DFT results

Calculations on a sheet of Sc2SeTe2 with optB88-vdW yield a theoretical minimum vertical band gap of 1.111 eV.
With DFT (PBE), we obtain for tetragonal ordered CdSe0.5S0.5 (No. 115) (+1% strain applied along the [100] axis) a theoretical minimum vertical band gap of 0.821 eV.
With DFT (PBEsol), we obtain for trigonal ordered In0.5Ga0.5N (No. 156) (+1% strain applied along the [0001] axis) a theoretical minimum vertical band gap of 0.149 eV. Experimentally, In0.5Ga0.5N (alloy, wurtzite, P63mc) has a band gap of 1.75 eV (film, 295 K, optical absorption).
Calculations on fluorite calcium difluoride (+1.5% [110] uniaxial strain, lateral dimensions fixed) with PBE+D3(BJ) yield a theoretical minimum vertical band gap of 7.383 eV. Experimentally, unstrained CaF2 (Fm-3m) has a smallest direct gap of 12.1 eV (far-UV reflectance).
Calculations on orthorhombic ordered Sn0.5Si0.25Ge0.25O2 (No. 47) with HSE06 hybrid DFT yield a theoretical minimum vertical band gap of 2.954 eV.
Calculations on tetragonal TlReS4 (thallium rhenium sulfide) (No. 141) (at 3 gigapascals) with WC yield a theoretical minimum vertical band gap of 0.747 eV.
With PBE0, we obtain for 2H-lead diiodide (No. 164) a theoretical minimum vertical band gap of 3.539 eV. Measurements on PbI2 (P-3m1) find a band gap of 2.4 eV.
With PBE+D3(BJ), we obtain for a sheet of GaSe (on the lattice of GaTe) a theoretical minimum vertical band gap of 0.700 eV.
Calculations on a freestanding sheet of stannous sulfide with optB86b-vdW yield a theoretical minimum vertical band gap of 1.404 eV.
Calculations on tetragonal ordered In0.5Ga0.5P (No. 115) (at the lattice parameters of InGaAs2) with HSE06+D3(BJ) yield a theoretical minimum vertical band gap of 0.773 eV. In experiments on unstrained In0.5Ga0.5P (alloy, F-43m), the band gap is 1.98 eV.
With HSEsol, we obtain for rhombohedral LaSb5O12 (No. 166) a theoretical minimum vertical band gap of 4.629 eV.
Calculations on tetragonal MgLaYO4 (magnesium lanthanum yttrium oxide) (No. 107) with HSE06@PBE yield a theoretical minimum vertical band gap of 4.704 eV.